compound; symmetry; case; lab value; method; V/N [Å3/atom]
MgZnTe2; #31; -; -; GGA-PBEsol; 30.6
cubic double perovskite Sr2GaSbO6; -; -; -; PET-OMat-S+D3(BJ) (machine-learned potential); 12.5
Pb6C5Ge; #156; -; -; rVV10; 21.8
rock-salt TaC; #225; -; volume 11.04 Å³/atom (diffraction); rev-vdW-DF2; 11.1
TiSi5N8; #82; external pressure of 3 GPa; -; GFN1-xTB (tight binding); 10.2
Fe3Ni2; #69; (001) biaxial strain, ε = -0.5%; -; EAM (force field); 11.2
InGa2Al2As5; Cm; -; -; LDA; 23.6
IrCo2Ni; P3m1; -; -; GGA-PBE; 12.1
HfTi3Si4; #6; (001) biaxial strain, ε = +1.5%; -; PET-OMAD-S (machine-learned potential); 15.4
hexagonal GaP; -; -; GaP (F-43m): volume 20.24 Å³/atom (diffraction); PBEsol+D3(BJ); 20.0
cubic CsPbBr3; Pm-3m; -; volume 40.45 Å³/atom (diffraction); GGA-PBEsol; 40.6
CoNi3Ge2Si2; #25; -3.6% [010] uniaxial strain; -; GGA-PBEsol; 12.0
Zn4CI4; #139; -; -; PET-MAD-S 1.6 (machine-learned potential); 22.8
cubic BaTiO3; #221; (001) biaxial strain, ε = -4.5%; unstrained BaTiO3 (Pm-3m): volume 12.87 Å³/atom (diffraction); rigid-ion Morse (force field); 12.4
half-Heusler MgCuSn; -; -; volume 20.09 Å³/atom (diffraction); GGA-PBE; 20.4
TaV2Fe9; #123; -; -; GGA-PBE; 12.1
LiCrS2; C2/m; +1% uniaxial strain along [001]; unstrained LiCrS2 (P-3m1): volume 15.57 Å³/atom (diffraction); GGA-PBEsol; 15.0
TmTb2Co3Al8; #71; -; -; GGA-PBE; 17.7
Sn2AsF; #31; -; -; LDA; 23.6
Rb2PtI6; #225; -; volume 39.20 Å³/atom (diffraction); SevenNet-l3i5 (machine-learned potential); 42.7
In2NP; R3m; -; -; PET-OMAD-S (machine-learned potential); 20.1
BaZnO2; #152; (0001) biaxial strain, ε = +0.75%; unstrained BaZnO2 (P3121): volume 17.00 Å³/atom (diffraction); CHGNet 0.3.0 (machine-learned potential); 17.7
zinc-blende ZnSe; F-43m; -2.4% uniaxial strain along [110]; unstrained ZnSe (F-43m): volume 22.76 Å³/atom (diffraction); Stillinger-Weber (force field); 22.6
SnSi2O6; #5; -1% [001] uniaxial strain; -; rev-vdW-DF2; 13.7